Simulation summary

compound & symmetry & system & method & ionization potential (IP) [eV] & experiment \\
\hline
Al2NP & R3m & (11-20) surface, 5.2 Å film & PW91 & 5.12 & - \\
zinc-blende CdSe(110) surface & F4̄3m, cubic & 8.6 Å film & HSE06@PBE & 6.25 & CdSe (phase not stated): ionisation energy 6.62 eV (single crystal, (110) face, 1x1 surface) \\
ordered MgS₀.₅Se₀.₅(112̄0) surface & R3m, rhombohedral & 10.1 Å film & LDA & 6.37 & - \\
Bi₂Sb₄Se₃Te₆ & C2/m, monoclinic & atomically thin sheet, 2 layers & PBE+D3(BJ) & 4.84 & - \\
AgO4I & I-42m & (100) surface, 10.4 Å film & HSE06 & 7.80 & - \\
rutile O₂Ti(100) surface & P4₂/mnm, tetragonal & 4.6 Å film & PBEsol & 8.02 & O2Ti (P42/mnm): ionisation energy 8.2 eV ((110) face) \\
ordered Hf₀.₅Zr₀.₅O₂(001) surface & P2₁/c, monoclinic & 8.1 Å film & PBE & 6.31 & - \\
rock-salt CsCl & Fm-3m & (110) surface, 7.3 Å film & PBEsol+D3(BJ) & 5.19 & CsCl (Pm-3m): ionisation energy 7.71 eV (photoelectric threshold) \\